compound; space group; case; method; remark; result; observed
(1 1 0) Fe3C2 surface; I4/mmm, No. 139; thickness t = 4.0 Å; PBE; -; "N(E) within ~0.2 eV of EF 0.677 states/eV per atom; spin polarisation of the electronic states near the Fermi level -57.79 %; highest spin moment of any atom 2.021 μB"; -
matlockite-type SrFBr; P4/nmm, No. 129; -; PBEsol; -; "computed largest eigenvalue gap in the neighborhood of the Fermi level 5.041 eV; computed electronic gap between occupied and empty levels 5.041 eV"; -
Mg14HfSn; Amm2; neutral O interstitial, 32-atom cell; PBE; -; maximum host-atom displacement 0.099 Å; -
W2Se3S; Cm, No. 8; ultrathin sheet, 1-layer slab; PBE+D3(BJ); -; ionization energy 5.2 eV; -
GaAlIn2N4; Pm, No. 6; neutral antisite Al on the In sublattice (site 2 of 2), 32-atom supercell, referenced to the pure elements; PBE; -; formation energy E_f -3.0 eV; -
SnMo3; -; film, in (0001) orientation,, ~9 Å thick, outermost Sn replaced by Cd; LDA; -; work function Φ 5.2 eV; -
NaH3SO5; Cc, No. 9; -; PBE0@PBE; -; "computed largest eigenvalue gap in the neighborhood of the Fermi level 8.272 eV; computed electronic gap between occupied and empty levels 8.272 eV"; -
Ga3AlPAs3; Pm, No. 6; -; LDA; -; computed band gap Eg 0.9 eV; -
(10-10) HfN surface; P63/mmc, No. 194; thickness t = 5.4 Å; PBE; doubtful; work function Φ 3.3 eV; HfN (Fm-3m): work function = 3.7 eV
NiSi2; I4/mcm; (100) surface, 8.2 Å film; SevenNet-l3i5 (machine-learned potential); -; γ_surf 1.1 J/m2; -
NbWS4; Cm; sheet, 1 layer; MACE-MPA-0 (machine-learned potential); doubtful: it includes the strain energy of another functional's geometry; heat of formation -0.9 eV per atom; -
(0001) trigonal Te surface; -; thickness t = 9.9 Å; MS2; doubtful: it includes the strain energy of another functional's geometry; γ_surf 0.4 J/m2; -
TiCu2Co; P4mm, No. 99; -; r2SCAN; doubtful; N(E) within ~0.2 eV of EF 0.520 states/eV per atom; -
LiNbO3-type MgSiO3; -; -; rigid-ion Morse (force field); without LO-TO splitting; highest optical phonon frequency at Γ 950 cm-1; MgSiO3 (R-3): highest zone-centre phonon = 802 cm⁻¹ (powder, 293 K, Raman spectroscopy)
(10-10) ZnPd2La surface; P63/mmc, No. 194; thickness t = 11.4 Å; PBEsol; -; "mean nearest-neighbour distance 2.668 Å; separation of the film's two opposite outermost atomic planes 9.797 Å; smallest interatomic separation 2.561 Å"; -
(10-10) Mg3SSe2 surface; P-3m1, No. 164; thickness t = 9.8 Å; LDA; -; ionization energy 4.5 eV; -
HfZr2CN2; I4mm; -; PBE; -; heat of formation -1.5 eV per atom; -
TiLi2O3; C2/c, No. 15; -; LDA; doubtful: it includes the strain energy of another functional's geometry; heat of formation -2.9 eV per atom; TiLi2O3 (A): formation enthalpy = -1670.7 kJ/mol (298 K)
ZnGaInO4; Imma, No. 74; neutral O self-interstitial, 28-atom supercell, referenced to the pure elements; PBEsol; -; formation energy E_f 1.7 eV; -
(11-20) GaZnPS surface; R3m, No. 160; thickness t = 7.6 Å; PBEsol; -; ionization energy 5.7 eV; -
YScTa2O8; P2; -; LDA; -; CBM effective mass 1.79 mₑ; -
RhPtO4; Cmmm; (010) surface, 6.4 Å film; PBE; doubtful: it includes the strain energy of another functional's geometry; γ_surf 1.0 J/m2; -
PbNbS2; P63/mmc, No. 194; -; PBE; doubtful; N(E) within ~0.4 eV of EF 0.342 states/eV per atom; -
zinc-blende CdSe; -; -; PBE; -; "lattice parameter along the a axis 6.184 Å; D_calc 5.375 g/cc; mean nearest-neighbour distance 2.678 Å; mean nearest-neighbour (NN) distance of selenium for a coordination number of 4 2.678 Å"; a = 6.08 Å (zincblende, 300 K), density = 5.67 g/cm³ (zincblende)
AlRbO2; Pna21, No. 33; -; HSE06@PBE; -; computed band gap Eg 5.4 eV; -
BiSbSeTe2; C2/m, No. 12; -; r2SCAN+rVV10; doubtful: the gap is so narrow that the bands may be crossed or inverted; computed minimum direct band gap 0.040 eV; -
HAlO2; -; neutral O vacancy defect (4-fold site) in a sheet, simulation box of 32 atoms; WC; doubtful; ionization energy 3.6 eV; -
(1 0 0) AlGa4P4As surface; Imm2, No. 44; thickness t = 7.8 Å; MS2; -; computed band gap Eg 1.4 eV; -
(1 0 0) TiWSi2 surface; Imm2, No. 44; thickness t = 9.3 Å; PBEsol; -; N(E) within ~0.2 eV of EF 0.532 states/eV per atom; -
(11-20) SnPb4Se5 surface; R-3m, No. 166; thickness t = 6.4 Å; r2SCAN; doubtful: it includes the strain energy of another functional's geometry; γ_surf 0.5 J/m2; -
VWO4; Cmmm, No. 65; -; PBE; -; mean atomic volume 11 Å³ per atom; -
BN; P-6m2; sheet, 1 layer; LDA; -; electron affinity 1.5 eV; BN (cubic, F-43m): electron affinity = -0.3 eV